First-principles data

Al2 Ga1 In1 O6 (#8), neutral aluminum vacancy (6-fold site), 30-atom simulation cell, with respect to the elemental phases; DFT-r2SCAN (remark: doubtful: it includes the strain energy of another functional's geometry); E<sub>f</sub>: 12.38 eV
(111)-oriented Co surface (#225), 15.9 Å thick layer; DFT-PBEsol (remark: doubtful); γ<sub>surf</sub>: 3.08 J/m²; vs experiment: Co (Fm-3m): mean surface energy = 1.95 J/m² (solid at melting point)
Cd4S3Te (P3m1), Sb substituting for S (site 2 of 3), 1 in 12; DFT-PBEsol; lattice constant a: 4.241 Å; c-axis length: 14.07 Å; mean dopant-site bond length (CN = 4): 2.693 Å; change in average atomic volume: 1.640 %
Ga1 In1 N4 Sc2 (#65), neutral nitrogen vacancy (next to 1 Ga, 1 In and 4 Sc), 32-atom host supercell; DFT-PBE; mean outward NN displacement Δr around the defect: 0.058 Å; largest host-atom relaxation distance: 0.251 Å
C1 N2 Ta3 (#155), neutral nitrogen vacancy, 24-atom host supercell; revTPSS; N(E) within ~0.4 eV of E<sub>F</sub>: 0.422 states/eV per atom
Pt3 Se4 Te2 (#156); PBE+D3(BJ); E<sub>form</sub>: -0.37 eV atom⁻¹
SnGeSi14 (Cm), neutral Si vacancy (site 10 of 10), 32-atom cell, from the pure elements; DFT-PBEsol; E<sub>f</sub>: 1.84 eV
Ag3 W1 (#225); revPBE (remark: doubtful: the cell and its end members may not have kept one structure); enthalpy of mixing ΔH<sub>mix</sub> with respect to pure Im-3m tungsten and Im-3m silver: 853.2 meV atom⁻¹
(010)-oriented Ru2 Si3 W1 Zr3 surface (#38), 17.7 Å thick layer; DFT-r2SCAN; N(E) within ~0.2 eV of E<sub>F</sub>: 0.475 states/eV per atom
TiSTe (P3m1), sheet, 3 layers; DFT-PBE; N(E) within ~0.2 eV of E<sub>F</sub>: 0.418 states/eV per atom
β-Si<sub>3</sub>N<sub>4</sub>, neutral nitrogen vacancy (site 2 of 2), 28-atom supercell, N-rich conditions; DFT (LDA) (remark: doubtful: it includes the strain energy of another functional's geometry); E<sub>f</sub>: 6.15 eV
thorutite (ThTi<sub>2</sub>O<sub>6</sub>), (010) facet, 7.6 Å thick layer; DFT-r2SCAN; γ<sub>surf</sub>: 0.98 J/m²
Sc5GaN6 (P-3m1), Hf substituting for Sc (site 3 of 3), 1 in 20; DFT-PBEsol; calculated occupied-unoccupied gap: 0.000 eV
Mn1 Ni2 (#139); DFT-PBE; net spin moment: 1.53 μ_B/atom
Al3 Ge1 Pd2 Pt2 (#1); MACE-MPA-0 (machine-learned potential); bulk modulus K: 150 GPa
cubic perovskite SrTiO<sub>3</sub>, substitutional hafnium impurity at the titanium site, 1 out of 7; PBEsol0; calculated largest E<sub>g</sub> near the Fermi energy: 4.175 eV; calculated occupied-unoccupied gap: 4.175 eV; vs experiment: undoped SrTiO3 (cubic perovskite, Pm-3m): band gap = 3.2 eV
CdI2-type PtSe<sub>2</sub>, freestanding sheet, 2 ML; LDA (VWN); calculated direct band gap: 0.746 eV
K3 O4 Sb1 (#13); MACE-MPA-0+D3(BJ) (machine-learned potential); E<sub>form</sub>: -1.80 eV atom⁻¹
rock-salt LiBr (#225); PET-MAD-S 1.6 (machine-learned potential); cell volume per atom: 20.5 Å^3/atom; vs experiment: volume = 20.81 Å³/atom (diffraction)
N2 Ta1 W1 (#44); vdW-DF; N(E) within ~0.2 eV of E<sub>F</sub>: 0.357 states/eV per atom; mean Fermi velocity ⟨v<sub>F</sub>⟩: 5.269 10⁵ m/s
GaAs (R-3m), neutral Ga-on-As antisite, 28-atom cell; DFT-r2SCAN; mean outward NN displacement Δr around the defect: -0.010 Å; largest host-atom relaxation distance: 0.024 Å
(110)-oriented chalcopyrite CuGaSe<sub>2</sub> surface (#122), 4.0 Å thick layer; DFT (LDA); conduction band minimum below the vacuum level: 3.84 eV; vs experiment: CuGaSe2 (I-42d): electron affinity = 4 eV
berndtite (SnS<sub>2</sub>) (#164), freestanding sheet, 3 ML; rVV10; conduction band minimum below the vacuum level: 5.52 eV; vs experiment: SnS2 (P-3m1): electron affinity = 4.24 eV
(11-20)-oriented Al2 As1 Sb1 surface (#160), 6.2 Å thick layer; DFT (LDA); conduction band minimum below the vacuum level: 5.21 eV